First-principles data

Calculations on orthorhombic FTl (Cmcm) with hybrid DFT (HSE06) yield a computed minimum direct band gap of 2.89 eV.

Calculations on monoclinic CaO6V2 (C2/m) with r2SCAN+rVV10 yield a ΔHf of -2.85 eV atom⁻¹. Experimentally, it has a formation enthalpy of -2329 kJ/mol, or -2.682 eV/atom (298 K, Kubaschewski's thermochemical tables).

Calculations on C5H10PN (P1) with r2SCAN+D4 yield a computed minimum direct band gap of 4.62 eV.

Calculations on cubic AuF3Zn (Pm-3m) with DFT-PBE yield a density of 7.81 g/cm³, an E_hull (compound itself excluded from the hull) of 310 meV/atom, an E_coh of 2.88 eV atom⁻¹ and a density of states at the Fermi level of 0.05 per eV per atom.

With G0W0@r2SCAN, before the exciton, we obtain for Rb2Al2Se3S (P1) a computed G0W0 band gap without excitonic effects of 4.82 eV.

Calculations on rhombohedral C5TiW4 (R-3m) (treated as non-magnetic) with DFT (r2SCAN) yield a ΔHf of -0.33 eV atom⁻¹.

Calculations on triclinic Hf2InNbO8 (P1) with r2SCANh yield an atomic volume of 11.4 Å³/atom.

With DFT (r2SCAN), we obtain for Mn2FeBe3 (Cm) a ΔHf of -0.04 eV atom⁻¹.

Calculations on LiMgN (Pnma) with DFT-PBE yield a computed band-gap energy of 2.23 eV. As measured, LiMgN (alloy, Fm-3m) has a band gap of 3.3 eV.

Calculations on Eu2CuO4 (I4/mmm) with DFT (r2SCAN) yield a net magnetization of 0.00 Bohr magnetons per atom.

Calculations on hexagonal GaGeLi (P6_3mc) with DFT-PBE yield an atomic volume of 17.7 Å³/atom. In the lab, it shows a volume of 17.07 Å³/atom (diffraction).

With DFT (r2SCAN), we obtain for tetragonal BKO2 (I-42d) a net magnetization of 0.00 Bohr magnetons per atom.

Calculations on tetragonal Os3Ta2Y (P4/mmm) with DFT (r2SCAN) yield a computed band-gap energy of 0.00 eV.

Calculations on trigonal C2S4Ta5 (P3m1) with DFT-PBE yield a density of 8.94 g/cm³, an E_hull (compound itself excluded from the hull) of 38 meV/atom, an E_coh of 7.10 eV atom⁻¹ and a density of states at the Fermi level of 0.44 per eV per atom.

Calculations on orthorhombic HfK2Te3 (Cmc2_1) with DFT-PBE yield a density of 4.30 g/cm³, an E_hull (compound itself excluded from the hull) of 20 meV/atom and an E_coh of 3.54 eV atom⁻¹.

With r2SCAN with independent particles and G0W0's gap, where absorption reaches 1 per μm, we obtain for orthorhombic AsKO3 (Pbcn) (gap: G0W0, wavelength: 589, thickness: 500) a photon energy at α = 1 × 10⁴ cm⁻¹ of 6.84 eV.

Calculations on IrW2Te4I3 (P312) with r2SCAN+D4 yield a net magnetization of 0.00 Bohr magnetons per atom.

With DFT (r2SCAN), we obtain for rhombohedral Na4Ni3O8Te (R-3m) a computed band-gap energy of 1.05 eV.

Calculations on orthorhombic AgLiO2 (Cmme) with DFT (r2SCAN) yield a ΔHf of -0.84 eV atom⁻¹.

With DFT (r2SCAN), we obtain for Cs2KAg2Cl5 (Immm) an atomic volume of 32.5 Å³/atom.

Calculations on CdI2-type PtSe2 with DFT-PBEsol yield an atomic volume of 19.9 Å³/atom. As measured, PtSe2 (P-3m1) has a volume of 20.18 Å³/atom (diffraction).

With r2SCAN+U, we obtain for orthorhombic CsGa4KMnO9 (Cmcm) a maximum local moment m_max of 2.67 μ_B, a saturation magnetization of 0.00 T and an energy advantage of parallel spin alignment over the best alternative arrangement of -3 meV per magnetic atom.

With DFT-PBE, we obtain for monoclinic InS (C2/c) a density of 4.32 g/cm³, an E_hull (compound itself excluded from the hull) of 6 meV/atom and an E_coh of 3.22 eV atom⁻¹. Measurements on InS (orthorhombic, Pnnm) find a density of 5.2 g/cm³ (298 K).

Calculations on orthorhombic BaClO4Re (Pmn2_1) with r2SCAN+rVV10 yield a compression modulus of 44 GPa.